We ran HSE06 hybrid DFT on CaMg2PBi (No. 156) and found that its computed largest gap near EF is 1.205 eV and its computed E_gap (HOMO-LUMO) is 1.205 eV.
When the (100) surface of CaGe3 (I4/mmm) (7.6 Å film) is calculated with vdW-DF3-opt1, the workfunction is 3.72 eV.
In the lab, undoped Sr2CuInO3S (P4/nmm) shows a band gap of 2.29 eV (powder, diffuse reflectance). When a Ca(Sr) center (4-fold site) in Sr2CuInO3S (No. 129) (on 1 of 8 sublattice sites) is calculated with HSE06 hybrid DFT, the computed largest gap near EF is 2.025 eV and the computed E_gap (HOMO-LUMO) is 2.025 eV.
When the (1 0 0) face of Ti7Nb3 (No. 12) (film thickness 13.0 Å) is calculated with r2SCAN meta-GGA, the density of electronic states g(E) within roughly 0.2 eV on either side of the Fermi level is 1.533 states/eV per atom.
When the (1 0 0) face of YBiV2O8 (No. 119) (film thickness 3.6 Å) is calculated with HSE06 hybrid DFT, the mean nearest-neighbour distance is 1.787 Å, the film thickness measured between the outermost atomic centers is 2.595 Å and the minimum interatomic distance is 1.673 Å.
We ran HSE06 hybrid DFT on a Si(N) center (site 2 of 4) in AlB2N2P (No. 156) (6.25% Si-doped) and found that its density of electronic states g(E) within roughly 0.4 eV on either side of the Fermi level is 0.072 states/eV per atom.
We ran PET-MAD-S 1.6 (machine-learned potential) on the (1 1 0) face of B19 TiPt (film thickness 5.9 Å) and found that its γ_surf is 2.08 J m-2.
We ran GAM on Hf7NbRh2Zn2 (No. 8) (dopants on nearby sites) (remark: doubtful: it includes the strain energy of another functional's geometry) and found that its defect–defect interaction energy (negative if attractive) is -0.067 eV.
We ran DD-RSH-CAM on a neutral Vac(Se) center (site 4 of 6) in Cd5ZnSe6 (No. 1) (periodic cell with 24 atoms) and found that its computed largest gap near EF is 1.896 eV and its computed E_gap (HOMO-LUMO) is 1.896 eV.
We ran DFT-LDA on Pt substituting for Ir in W3Mo3RuIr (R3) (1 in 4) and found that its density of electronic states g(E) within roughly 0.4 eV on either side of the Fermi level is 1.021 states/eV per atom.
When a neutral Hg(S) center (next to 3 Cd and 1 Hg) in Cd7HgS2Se6 (No. 156) (periodic cell with 32 atoms) is calculated with r2SCAN meta-GGA, the mean outward NN displacement Δr around the defect is 0.230 Å and the largest displacement magnitude among host-lattice atoms is 0.581 Å.
When a (11-20) film of MgLa2HfO6 (about 11 Å thick, with S for the outermost O) is calculated with SG4, the conduction band minimum below the vacuum level is 3.72 eV.